Simulation summary

crystal, symmetry, theory, remark, E_form [eV per atom], experiment
B1 chromium(III) nitride, -, r2SCANh, -, -0.93, formation enthalpy = -28.3 kcal/mol (298 K)
TbFeO3, Pnma, HSE06+D3, -, -2.84, "formation enthalpy = -1372 kJ/mol (298.15 K, solid-state electrochemical cells and DSC)"
Ba2GdNbO6, I4/m, PBE+D3, -, -3.14, -
hexagonal Laves phase CaMg₂, -, vdW-DF3-opt2, -, -0.14, formation enthalpy = -38.911 kJ/mol (298 K)
Pb5Ge3O11, P3, BLYP, -, -1.48, -
Gd₂CuO₄ (gadolinium copper oxide), I4/mmm, r2SCANh, -, -2.89, -
InCl₃ (indium trichloride), C2/m, vdW-DF-cx, -, -1.27, formation enthalpy = -128.5 kcal/mol (298 K)
Lu₅Ge₃, P6₃/mcm, PBE0, -, -0.86, "formation enthalpy = -0.965 eV per atom (give or take 0.023, at 298 K)"
TiOBr (titanium(III) oxybromide), Pmmn, HSE06 hybrid DFT, -, -2.43, -
L21 Ni₂TiIn, -, r2SCAN+D3, -, -0.39, "formation enthalpy = -114 kJ/mol, or -0.295 eV per atom (by high-temperature direct reaction calorimetry)"
RhGa₃, P4₂/mnm, revPBE+D3, -, -0.39, "formation enthalpy = -179.6 kJ/mol (powder, high-temperature direct synthesis calorimetry)"
Ag₂WO₄ (disilver tungstate), Pnn2, PBE+D3, -, -1.23, Ag2WO4 (phase not stated): formation enthalpy = -221.2 kcal/mol (298 K)
Cu3Au-type CrPt₃, -, "r2SCAN, corrected for spin-orbit coupling", -, -0.32, -
alpha-bismuth sesquioxide, P2₁/c, "r2SCAN, corrected for spin-orbit coupling", -, -1.11, "formation enthalpy = -573.9 kJ/mol, or -1.19 eV/atom"
CaCl2-type calcium dibromide, Pnnm, HSE06 hybrid DFT, -, -2.22, formation enthalpy = -682.8 kJ/mol
2H-WSe2, P63/mmc, BLYP, it relaxed far from the starting structure, -0.51, formation enthalpy = -185.3 kJ/mol (298 K)